Calculated properties

We ran DFT-PBEsol on CaPbHf2O6 (space group P4/mmm) and found that its volume is 14 Å³/atom. As measured, InN (P63mc) has a bulk modulus of 139 GPa (wurtzite, X-ray). When hexagonal indium(III) nitride is calculated with DFT-PBEsol, the bulk modulus is 136 GPa. When a sheet of Tl2O (+3% biaxial strain in its plane) is calculated with DFT (r2SCAN), the electron affinity is 3.5 eV. We ran DFT-PBEsol on CrB-type ThPt and found that its formation energy is -1.2 eV/atom. When unstrained CaF2 (fluorite, Fm-3m) is measured, the smallest direct gap is 11.7 eV (single crystal, Γ15-Γ1 interband transition, above exciton peak, reflection spectra). When calcium fluoride (space group Fm-3m, #225) (+1% biaxial strain parallel to (111)) is calculated with HSE06@PBE, the theoretical smallest direct gap is 10.06 eV. We ran DFT-PBE on LiLaHfTiO6 (space group F-43m, #216) (at 10 GPa) and found that its theoretical smallest direct gap is 2.532 eV. When Zn0.75Mg0.25S (alloy, P63mc) is measured, the band gap is 3.95 eV (film, 300 K, optical transmission). We ran PBE0@PBE on MgZn3S4 (space group Pm, #6) and found that its theoretical band gap is 4.3 eV. When HfTiN2 (space group P-6m2, #187) (shear strain of +2.25% between the [11-20] and [1-100] directions) is calculated with DFT (r2SCAN) (remark: doubtful), the mean Fermi velocity is 4.205 10⁵ m/s. Measurements on SiO2 (P42/mnm) find an optical gap of 8.75 eV (single crystal, 290 K, optical absorption threshold). We ran GW (G0W0 from PBE) on low quartz (silicon dioxide) and found that its theoretical smallest direct gap is 9.068 eV. We ran SevenNet-l3i5 (machine-learned potential) on Mg2CuO3 (space group Immm) and found that its lowest optical phonon at the zone centre (negative if imaginary) is 159.9 cm⁻¹. We ran DFT-PBEsol on BaFe2HfO6 (space group R3, #146) and found that its hole mass (harmonic mean over directions) is 2.298 m_e and its largest spin moment on one atom is 3.658 μB. When Hf2ZrS5Se (space group P3m1) (-0.75% biaxial strain in the (0001) plane) is calculated with PBE+D3(BJ) (remark: doubtful: the gap is so narrow that the bands may be inverted), the electron effective mass is 0.57 m_e.